We ran PBE+D3(BJ) on MoW2TaSe8 (space group Pmm2) ((010)-plane biaxial strain: -2%) and found that its cell length a is 3.252 angstrom, its unit-cell edge length b is 12.75 angstrom, its length of lattice vector c is 5.637 angstrom, its crystal density is 9.065 g cm⁻³, its nearest-neighbor distance averaged over all atoms is 2.531 angstrom and its minimum distance from Mo to its nearest neighbors is 2.524 angstrom.
When Sn6V6Y (space group P6/mmm) is calculated with PBE, the cell length a is 5.508 angstrom and the length of lattice vector c is 9.259 angstrom. Experimentally, it has a = 5.527, c = 9.191 Å (single crystal, single-crystal X-ray diffraction).
When CdPbCs2Cl6 (space group P4/mmm) ((001)-plane biaxial strain: +0.5%) is calculated with PBEsol, the cell length a is 5.502 angstrom, the length of lattice vector c is 10.67 angstrom, the crystal density is 4.105 g cm⁻³, the nearest-neighbor distance averaged over all atoms is 2.865 angstrom, the minimum distance from Cl to its nearest neighbors is 2.500 angstrom and the first-shell Cl bond distance (max.) is 2.751 angstrom.
We ran PBE+U on Rh2FeO4 (space group I4_1/amd) and found that its cell length a is 6.089 angstrom and its length of lattice vector c is 8.795 angstrom.
We ran PBE on orthorhombic SnAg3 (uniaxial strain ε = +1.5% along [100]) and found that its cell length a is 4.962 angstrom, its unit-cell edge length b is 6.047 angstrom, its length of lattice vector c is 5.202 angstrom, its crystal density is 9.412 g cm⁻³, its nearest-neighbor distance averaged over all atoms is 2.968 angstrom and its minimum distance from Ag to its nearest neighbors is 2.960 angstrom. In experiments on SnAg3 (Pmmn), a = 4.78, b = 5.968, c = 5.184 Å (diffraction, on the paper's own axes). In experiments on unstrained SnAg3 (Cu3Ti type (oP8), Pmmn), the density is 9.93 g/cm³.
When Sn2Cu3Ag3 (space group Amm2) is calculated with PBE, the cell length a is 4.529 angstrom, the unit-cell edge length b is 5.894 angstrom, the length of lattice vector c is 10.32 angstrom, the crystal density is 9.057 g cm⁻³, the nearest-neighbor distance averaged over all atoms is 2.756 angstrom and the minimum distance from Cu to its nearest neighbors is 2.642 angstrom.
We ran r2SCAN on SnSi5C4Ge2 (space group Cm) ((010)-plane biaxial strain: +1.5%) and found that its cell length a is 18.00 angstrom, its unit-cell edge length b is 3.387 angstrom, its length of lattice vector c is 6.073 angstrom, its crystal density is 4.266 g cm⁻³, its nearest-neighbor distance averaged over all atoms is 2.037 angstrom and its minimum distance from Si to its nearest neighbors is 1.873 angstrom.
When TaWTi6C8 (space group P2/m) (-1.5% uniaxial strain along [010]) is calculated with PBEsol, the cell length a is 5.308 angstrom, the unit-cell edge length b is 3.008 angstrom, the length of lattice vector c is 10.18 angstrom, the crystal density is 7.767 g cm⁻³, the nearest-neighbor distance averaged over all atoms is 2.143 angstrom and the minimum distance from C to its nearest neighbors is 2.130 angstrom.
When NaZn2 (space group P6/mmm) (at 8 GPa) is calculated with PBEsol, the cell length a is 4.467 angstrom, the length of lattice vector c is 2.681 angstrom, the crystal density is 5.511 g cm⁻³, the nearest-neighbor distance averaged over all atoms is 2.613 angstrom, the minimum distance from Na to its nearest neighbors is 2.681 angstrom and the first-shell Na bond distance (max.) is 2.906 angstrom.
When monoclinic potassium trifluorochromate(II) ((001)-plane biaxial strain: -1.6%) is calculated with PBE, the cell length a is 7.888 angstrom, the unit-cell edge length b is 8.611 angstrom, the length of lattice vector c is 5.893 angstrom, the crystal density is 3.282 g cm⁻³, the nearest-neighbor distance averaged over all atoms is 2.146 angstrom and the minimum distance from F to its nearest neighbors is 1.983 angstrom. Experimentally, KCrF3 (monoclinic perovskite (I112/m), C2/m) has a = 5.807, b = 5.814, c = 8.587 Å (10 K, I112/m setting, neutron powder diffraction, on the paper's own axes).
When B33 NiZr (space group Cmcm) is calculated with r2SCAN, the cell length a is 3.266 angstrom, the unit-cell edge length b is 10.01 angstrom, the length of lattice vector c is 4.045 angstrom, the crystal density is 7.528 g cm⁻³ and the nearest-neighbor distance averaged over all atoms is 2.638 angstrom. In experiments on it, a = 3.268, c = 4.101 Å (on the paper's own axes).
We ran PBEsol on Cd4Mg3ZnTe8 (space group I-4m2) (at 1.5 GPa) and found that its cell length a is 9.000 angstrom, its length of lattice vector c is 12.62 angstrom, its crystal density is 5.227 g cm⁻³, its nearest-neighbor distance averaged over all atoms is 2.713 angstrom, its minimum distance from Zn to its nearest neighbors is 2.636 angstrom and its first-shell Zn bond distance (max.) is 2.636 angstrom.
When PdTiSi2 (space group P2_1/m) ((100)-plane biaxial strain: -0.8%) is calculated with PBE, the cell length a is 4.959 angstrom, the unit-cell edge length b is 3.516 angstrom, the length of lattice vector c is 6.925 angstrom, the crystal density is 5.803 g cm⁻³, the nearest-neighbor distance averaged over all atoms is 2.439 angstrom and the minimum distance from Ti to its nearest neighbors is 2.597 angstrom.
We ran PBE on Ti3ZnLa2O10 (space group I-4m2) and found that its cell length a is 3.841 angstrom, its length of lattice vector c is 27.40 angstrom, its crystal density is 5.313 g cm⁻³, its nearest-neighbor distance averaged over all atoms is 1.990 angstrom, its minimum distance from O to its nearest neighbors is 1.802 angstrom and its first-shell O bond distance (max.) is 1.978 angstrom.
When spinel tritin tetranitride (pressurized to 6 GPa) is calculated with r2SCAN, the cell length a is 8.957 angstrom, the crystal density is 7.620 g cm⁻³, the nearest-neighbor distance averaged over all atoms is 2.100 angstrom, the minimum distance from N to its nearest neighbors is 2.074 angstrom, the first-shell N bond distance (max.) is 2.164 angstrom and the change in cell volume is -2.935 %. When Sn3N4 (γ, spinel, Fd-3m) at ambient pressure is measured, a = 9.037 Å and the density is 7.42 g/cm³.
We ran PBEsol on Pt2Pb7Sn (space group Cm) (+0.5% biaxial strain in the (001) plane) and found that its cell length a is 9.455 angstrom, its unit-cell edge length b is 9.439 angstrom, its length of lattice vector c is 5.948 angstrom, its crystal density is 12.26 g cm⁻³, its nearest-neighbor distance averaged over all atoms is 2.866 angstrom and its minimum distance from Pt to its nearest neighbors is 2.751 angstrom.